Simulation summary

Within GGA-PBEsol, AgGaS<sub>2</sub> (space group P3m1, No. 156) (remark: doubtful) is found to have a static dielectric constant ε<sub>0</sub> of 31. When AgGaS2 (I-42d) is measured, the static permittivity is 8.41 (average over crystal directions).
Within HISS, TiNb2RuN2 (space group Imm2) is found to have a near-Fermi-level density of states (DOS, window half-width ≈ 0.2 eV) of 0.300 states/eV per atom.
Within r²SCAN, monoclinic Ga<sub>2</sub>O<sub>3</sub> ((100)-plane biaxial strain: -2.4%) is found to have a V/N of 10 A^3/atom. In the lab, unstrained Ga2O3 (C2/m) shows a volume of 10.44 Å³/atom (273 K, diffraction).
Within optB88-vdW, Tl<sub>2</sub>In<sub>3</sub>Cl<sub>2</sub>Br<sub>3</sub> (space group Cm, No. 8) (remark: doubtful) is found to have a harmonic average of the effective mass of holes over crystal directions of 0.385 mₑ.